First-principles data

According to GGA-PBEsol, CsRbO (F-43m) (-0.5% biaxial strain in the (001) plane) has an energy relative to the unstrained cell of 0.395 meV/atom and a mean in-plane stress, positive in tension of -0.365 GPa. According to GGA-PBE, trigonal lanthanum lutetium oxide (P3m1, no. 156) (+1% biaxial strain parallel to (0001)) has a volume of 15 Å³ per atom. According to PET-OMAD-S (machine-learned potential), Sn3GePb3 (Cm) has an energy of formation of 0.2 eV per atom. According to GGA-PBE, monoclinic HgMgSnSe2S2 (C2, no. 5) has a hole mass (harmonic mean over directions) of 0.401 m_e. According to GGA-PBE, tetragonal ErCo4B4 (P4_2/nmc, no. 137) has an energy of formation of -0.5 eV per atom. At the HSEsol level, Al8As7Sb (Pm) shows a computed smallest direct gap of 1.928 eV. According to LDA, a 2D sheet of InGaSSe (in-plane strain: -0.5%, biaxial) has a hole mass (harmonic mean over directions) of 0.266 m_e, an energy relative to the unstrained cell of 0.406 meV/atom and a mean in-plane stress, positive in tension of -0.439 N/m. At the GGA-PBEsol level, InAl2As3 (P3m1) (on the lattice of InAl2Sb3) shows a bulk modulus of 18 GPa. According to GGA-PBE, C14 TaCo2 (P6_3/mmc, no. 194) (ferromagnetic (11-20) planes stacked antiferromagnetically) has a density of 13.10 g/cm³ and a mean distance to the nearest neighbour of 2.501 Å. As measured, TaCo2 (α, MgZn2 type, P63/mmc) has a density of 12.73 g/cm³ (X-ray density, X-ray diffraction). According to GGA-PBEsol, hexagonal CsInO2 (P6_3/mmc, no. 194) (pressure: 4 GPa) has a volume of 16 Å³ per atom. According to r²SCAN, monoclinic Hg3S2Se (Cc, no. 9) (remark: doubtful: it includes the strain energy of another functional's geometry) has an energy of formation of -0.2 eV per atom. According to PET-MAD-S 1.6 (machine-learned potential), trigonal HfNb2Mo3N6 (P3m1, no. 156) (remark: without LO-TO splitting) has a top optical phonon of 552 cm⁻¹. According to PET-OMat-S (machine-learned potential), La2Co3Cu3 (Pmmm) has an energy of formation of 0.2 eV per atom. At the PET-MAD-S 1.6+D3(BJ) (machine-learned potential) level, monoclinic GaAl2P3 (Cc, no. 9) (+3.6% biaxial strain parallel to (010)) shows an energy relative to the unstrained cell of 27.81 meV/atom and a mean in-plane stress, positive in tension of 5.856 GPa. According to HSEsol, chalcopyrite zinc tin arsenide has a computed band gap of 0.6 eV. Experimentally, it has a band gap of 0.67 eV. According to GGA-PBEsol, ZrSiO4 (I-4m2) (remark: without LO-TO splitting) has a top optical phonon of 781 cm⁻¹. In experiments on ZrSiO4 (zircon, tetragonal, I41/amd), the highest zone-centre phonon is 1008 cm⁻¹ (Raman spectroscopy). At the GGA-PBE level, MnZnPI (Cm) (+0.75% biaxial strain in the (010) plane) shows a volume of 27 Å³ per atom. At the r²SCAN level, tetragonal Al3NAs2 (I-4m2, no. 119) (remark: without LO-TO splitting) shows a top optical phonon of 514 cm⁻¹. According to GGA-PBEsol, cubic Pb2TiSnO6 (Fm-3m, no. 225) has a lowest optical phonon at the zone centre (negative if imaginary) of -140.8 cm⁻¹. At the GGA-PBE level, monoclinic YAl3O6 (C2/m, no. 12) shows a computed band gap of 4.4 eV. At the r2SCAN+rVV10 level, a sheet of GeSb2Se4 (remark: doubtful) shows an electron affinity of 4.7 eV. At the GGA-PBE level, hexagonal WSiC2 (P6_3mc, no. 186) shows a lattice constant a of 3.107 Å, a lattice constant c of 11.28 Å, a density of 8.308 g/cm³, a mean distance to the nearest neighbour of 1.943 Å, a shortest distance from Si to its first shell of neighbours of 1.882 Å and a longest distance from Si to its first shell of neighbours of 1.963 Å. According to GGA-PBEsol, monoclinic ordered Si0.5Ge0.2Sn0.3 (Cm, no. 8) (+3% biaxial strain parallel to (001)) has a volume of 25 Å³ per atom. According to GGA-PBEsol, tetragonal As2Se (I4_1/amd, no. 141) has a volume of 21 Å³ per atom.